| crystal | space group | system | expt. | method | remark | result |
|---|---|---|---|---|---|---|
| orthorhombic Na₃VS₂Se₂ | #42 | - | - | OFR2 | - | formation energy -1.06 eV/atom |
| monoclinic ordered AlTe₀.₅Se₀.₅ | #5 | - | - | DFT-LDA | - | density of states within about 0.4 eV of the Fermi level 0.387 states/eV per atom; energy of mixing from AlTe and AlSe in the Fm-3m structure 19.07 meV/atom |
| orthorhombic calcium titanium oxide | #74 | - | CaTiO3 (Pnma): volume 11.18 Å³/atom (diffraction) | r²SCAN+D3(BJ) | - | volume 11.1 Å³/atom |
| ZrTi2TaN4 | P2/m | - | - | r2SCAN meta-GGA | - | formation energy -1.69 eV/atom |
| tetragonal WRu₂Ga | #123 | - | - | PET-OMat-S (machine-learned potential) | - | bulk modulus 249 GPa |
| MgSnP2 | I-42d | - | - | r²SCAN+D3(BJ)-ATM | - | volume 24.7 Å³/atom |
| orthorhombic Hf₂ZrPb₃ | #65 | - | - | OFR2 | - | volume 23.1 Å³/atom |
| K2HfTeO6 | Fm-3m | -2.4% uniaxial strain along [001] | - | r2SCAN meta-GGA | - | density 6.317 g/cm³; mean distance to the nearest neighbour 2.101 Å; shortest distance from O to its first shell of neighbours 1.889 Å; longest distance from O to its first shell of neighbours 2.089 Å; mean transverse strain 0.379 % |
| tetragonal MgLaRhSi₂ | #119 | - | - | MACE-MPA-0 (machine-learned potential) | without LO-TO splitting | highest zone-center phonon frequency 367 cm-1 |
| MgZnO2 | C2/m | -1% uniaxial strain along [010] | - | DFT (PBEsol) | - | energy relative to the unstrained cell 0.915 meV/atom; uniaxial stress, positive in tension -2.592 GPa |
| cubic NiV | #221 | same cell size and shape as MoV | - | r2SCAN meta-GGA | - | net magnetic moment 1.40 μB/atom |
| C40 chromium disilicide | #180 | under biaxial strain of -0.5% in the (0001) plane | CrSi2 (P6222): highest zone-centre phonon 456 cm⁻¹ (the highest Raman-active mode, at 295 K, by Raman spectroscopy, on a single crystal) | DFT (PBEsol) | without LO-TO splitting | highest zone-center phonon frequency 487 cm-1 |